First-principles data

Within PBEsol, BaFe₂HfO₆ (No. 123) is found to have a cell volume per atom of 10 Å³/atom.
Within GLLB-SC, HfPtS₄ (No. 10) (+1.6% biaxial strain parallel to (001)) is found to have a hole effective mass (harmonic mean over directions) of 0.577 mₑ.
BiIn₃Ni₈ (No. 187) was studied in SevenNet-0 (machine-learned potential) (remark: without LO-TO splitting), where its highest optical phonon frequency at Γ equals 207 cm^-1.
Within PBE, Al₂AsIn₂Sb₃ (No. 25) is found to have a cell volume per atom of 32 Å³/atom.
Within SevenNet-0 (machine-learned potential), ThSbTe (P4/nmm) (+1% biaxial strain in the (100) plane) is found to have a cell volume per atom of 30 Å³/atom.
CoPd (No. 166) (+1.5% biaxial strain parallel to (101̄0)) was studied in EAM (force field), where its cell volume per atom equals 13 Å³/atom.
In experiments on Co (cubic close-packed (fcc), nanocrystalline, Fm-3m), the ordered moment is 1.8 μB (film, 21.6 nm, for Co, 300 K, SQUID magnetometry). Within r2SCAN, Co (Fm-3m) (+2.4% biaxial strain in the (001) plane) is found to have a density of states within about 0.2 eV of the Fermi energy of 0.675 states/eV per atom, a Fermi velocity averaged over the Fermi surface of 5.176 10⁵ m/s, a spin polarization around the Fermi energy of -62.60 %, a largest on-site spin moment of 1.910 μ_B, an elastic strain energy of 8.834 meV atom⁻¹ and an average in-plane stress (tensile positive) of 4.939 GPa.
Within PET-OMAD-S (machine-learned potential), Ta3Ti2C3Si2 (R3m) is found to have a lowest q = 0 optical phonon frequency ν_opt (minus sign if imaginary) of 23.65 cm^-1.
Within PBE, Pd3AuCu4 (Pmm2) (-3% uniaxial strain along [001]) (remark: doubtful: the k-mesh, or the interpolation on it, may be too coarse) is found to have a density of states within about 0.2 eV of the Fermi energy of 0.402 states/eV per atom.
ordered TiGa₀.₂₅Al₀.₇₅ (No. 47) (biaxially strained by +1.5% in the (010) plane, cell otherwise fixed) was studied in LDA, where its electronic DOS g(EF) equals 0.874 states/eV per atom.
InGaPSb (R3m) (-0.5% biaxial strain in the (0001) plane) was studied in PBEsol (remark: without LO-TO splitting), where its highest optical phonon frequency at Γ equals 340 cm^-1.
Within PBE, ZnSnF6 (Pm) (-4.5% biaxial strain in the (100) plane, other dimensions held) (remark: doubtful) is found to have an elastic strain energy of 23.89 meV atom⁻¹.
Cu₂TaZr (No. 99) (6 GPa) was studied in PBEsol, where its volume strain εV equals -3.342 %.
Experimentally, MnPt3 (Pm-3m) has a saturation moment per atom of 1.01 μB. Within optB88-vdW, L12 MnPt₃ (AFM, alternating (001) planes) is found to have a magnetization M of 0.0 Bohr magnetons per atom.
A 2D sheet of ordered AlSe₀.₅S₀.₅ (strained +2% along both in-plane axes) was studied in LDA, where its conduction band minimum below the vacuum level equals 4.2 eV.
Within PBEsol, a 2D sheet of HfSe₂Te₂V (uniaxially strained by -1% along a shortest lattice vector) is found to have a density of states within about 0.2 eV of the Fermi energy of 0.517 states/eV per atom, a spin polarization around the Fermi energy of 66.63 % and a largest on-site spin moment of 1.433 μ_B.
Experiment gives unstrained BaO3Ti (tetragonal, P4mm) a band gap of 3.26 eV (298 K). orthorhombic perovskite BaO₃Ti (biaxially strained by +2% in the (010) plane, cell otherwise fixed) was studied in HSE06, where its calculated band-gap energy equals 3.7 eV.
Cd₂IP (No. 156) was studied in PBE+D3(BJ), where its ΔHf equals -0.3 eV atom⁻¹.
Within GFN1-xTB (tight binding), ordered W₀.₂₅Mo₀.₇₅S₂ (No. 44) ([100], [001] shear strain component = +1.8%) (remark: doubtful: it relaxed to a cell whose proportions differ from the given one's by over 8%) is found to have a hole effective mass (harmonic mean over directions) of 0.944 mₑ, an elastic strain energy of 1.077 meV atom⁻¹ and a shear stress of 1.095 GPa.
Pt4Co2Ge3 (Amm2) (+1% biaxial strain in the (001) plane) was studied in PBE, where its magnetization M equals 0.2 Bohr magnetons per atom.
Within optB88-vdW, CrS₂ (No. 164) is found to have a density of states within about 0.2 eV of the Fermi energy of 0.637 states/eV per atom, a Fermi velocity averaged over the Fermi surface of 2.882 10⁵ m/s, a spin polarization around the Fermi energy of 81.62 % and a largest on-site spin moment of 2.325 μ_B.
Co₂O₄PtSn (No. 12) (biaxially strained by +1.6% in the (001) plane, cell otherwise fixed) was studied in PBEsol (remark: doubtful), where its elastic strain energy equals 7.935 meV atom⁻¹.
Al₂GaLuO₆ (No. 146) was studied in MACE-MPA-0 (machine-learned potential), where its ΔHf equals -3.0 eV atom⁻¹.
Within PET-OMat-S (machine-learned potential), Mo₅Ni (No. 187) is found to have a cell volume per atom of 15 Å³/atom.